Simulation summary

Task: estimate the r²SCAN result for Eu2ZnH4Br2 (space group C2).
Answer: V/N 20.3 Å³/atom

Q: What does r²SCAN+U give for MnFeF6 (space group P-421m)?
A: The highest magnetic moment on any atom is 4.06 Bohr magnetons, the saturation magnetization is 0.00 T and the energetic preference for ferromagnetism over the lowest-lying alternative ordering is -48 meV per magnetic atom.

Task: estimate the HSE06 result for NaLi2Bi (space group Fm-3m).
Answer: theoretical minimum vertical gap between the valence and conduction bands 1.09 eV, calculated density 4.88 g/cm^3 and energy relative to competing phases -12 meV/atom

Task: estimate the PBE disordered spins, mean field result for Ba3Mn4Rh2As6 (space group I4/mmm) (transition: Néel).
Answer: T_N^MFA (disordered-spin method) 1602 K

Q: What does DD-RSH-CAM give for Na2MgH4 (space group I4/mmm)?
A: The theoretical minimum direct energy gap less the fundamental gap with the dielectric-dependent range-separated hybrid DD-RSH-CAM is 0.55 eV.

Q: What does r²SCAN give for SrIr2GeSi (space group P4/nmm) (no spin)?
A: The calculated density is 10.34 g/cm^3, the cohesive energy is 5.76 eV atom⁻¹ and the density of states at the Fermi level is 0.25 per eV per atom.

Q: What does r²SCAN give for CuOsO2 (space group R-3m) (no spin)?
A: The V/N is 12.3 Å³/atom.

Task: estimate the HSEsol result for TlBaI3 (space group R3c).
Answer: theoretical bandgap energy 4.03 eV

Task: estimate the PBEsol result for CuHBr2F (space group Pnma).
Answer: calculated density 4.19 g/cm^3 and density of states at the Fermi level 0.43 per eV per atom

Experiment gives LiReO4 (phase not stated) a density of 4.61 g/cm³.
Task: estimate the r²SCAN+U result for LiReO4 (space group Cmc21).
Answer: calculated density 3.62 g/cm^3 and energy relative to competing phases 18 meV/atom

Task: estimate the r²SCAN+rVV10 result for PdVO4 (space group I41md).
Answer: magnetic moment per atom 0.00 μ_B/atom

Task: estimate the r²SCAN result for MnCoSi4 (space group Pmmm).
Answer: formation enthalpy -0.25 eV atom⁻¹

Task: estimate the r²SCAN result for MnCu (space group P4/mmm).
Answer: formation enthalpy -0.03 eV atom⁻¹

Task: estimate the PBE result for Cs2NaGaF6 (space group Fm-3m).
Answer: formation enthalpy -2.79 eV atom⁻¹

Task: estimate the HSE06 result for RbNa3PbO3 (space group P21).
Answer: theoretical bandgap energy 3.10 eV

Experimentally, LaHg (Pm-3m) has a volume of 28.85 Å³/atom (diffraction).
Q: What does PBE give for CsCl-type LaHg (space group Pm-3m)?
A: The V/N is 30.0 Å³/atom.

Q: What does HSE06 give for La2Hf4O11 (space group Cm)?
A: The theoretical bandgap energy is 5.73 eV.

Task: estimate the r²SCAN result for VCr3 (space group Fm-3m).
Answer: magnetic moment per atom 0.12 μ_B/atom

Task: estimate the r²SCAN result for LiNiPd2 (space group Cmmm).
Answer: calculated density 8.95 g/cm^3, cohesive energy 3.82 eV atom⁻¹ and density of states at the Fermi level 0.65 per eV per atom

Experimentally, EuTe (rock-salt, Fm-3m) has a formation enthalpy of -389.9 kJ/mol (298 K).
Q: What does r²SCAN+rVV10 give for EuTe (space group P63/mmc)?
A: The formation enthalpy is -1.75 eV atom⁻¹.

Q: What does HSE06+D3 give for Na2LaBiTe4 (space group P2/m)?
A: The theoretical minimum vertical gap between the valence and conduction bands is 2.12 eV and the calculated density is 5.98 g/cm^3.

Task: estimate the HSE06 result for LiAgO (space group I4/mmm).
Answer: theoretical bandgap energy 2.42 eV

Task: estimate the PBE result for β-ZrSi (space group Cmcm).
Answer: magnetic moment per atom 0.00 μ_B/atom

Q: What does r²SCAN+rVV10 give for BaZn2P2 (space group P-3m1)?
A: The formation enthalpy is -0.80 eV atom⁻¹.